Calculated properties

tetragonal PrRhGe3 (praseodymium rhodium germanide) (#107) by r²SCAN => formation enthalpy -0.8 eV per atom
tetragonal LiNi2P2 (lithium nickel phosphide) (#139), (101) slab, no spin by GGA-PBE => work function 3.8 eV
(001) orthorhombic intermetallic Ba2PtAu surface (#38) by GGA-PBE => E_surf 0.3 J/m²
RhPdSi2 (P21/c), (100) surface by RPBE => adsorption energy of atomic hydrogen at the GGA-RPBE level -0.57 eV, DFT-RPBE CO adsorption energy -0.47 eV, H adsorption energy minus CO adsorption energy (RPBE) -0.11 eV
Cu on Al in OFF-type silica with 4 Ge by r2SCAN-D4 => CO binding energy (BE) 147 kJ/mol, N2 binding energy (BE) 71.5 kJ/mol, CO2 binding energy (BE) 44.7 kJ/mol, largest free sphere diameter 5.8 angstrom
rhombohedral Sr2CaTeO6 (#148) by HSE => calculated band-gap energy 5.4 eV [lab value: Sr2CaTeO6 (monoclinic double perovskite, P21/c): band gap 3.75 eV (ceramic, UV-vis diffuse reflectance)]
cubic Na2MoO4 (sodium molybdenum oxide) (#227) by r²SCAN => self-trapped hole (STH) binding energy 0.64 eV, energy of the self-trapped hole level above the valence band maximum 1.61 eV
(11-22) hexagonal intermetallic ThAu2 surface (#191) by r²SCAN => work function 3.5 eV
(110) A15 Mo3Sn surface by r²SCAN => E_surf 2.4 J/m²
AcOs2B2 (Fddd), (111) surface by RPBE => adsorption energy of atomic hydrogen at the GGA-RPBE level -1.00 eV, adsorption energy of atomic nitrogen at the GGA-RPBE level -0.83 eV, RPBE adsorption energy of H relative to that of N -0.18 eV
GaP (dopant: Zn, doping density: 10^16.8/cm³, growth: 620 °C at anion share 0.8) by VASP (PBEsol) => log10 of the hole concentration in cm⁻³ 16.78, log₁₀ of the solute saturation concentration in cm⁻³ 19.42, μ − μ_sat -0.872 eV
Cu2O, doped with 10^17 cm⁻³ Ca, grown at 900 °C with anion share 0 by VASP (PBEsol with hybrid band edges) => compensating charge density (log10 of the value in cm⁻³) 18.88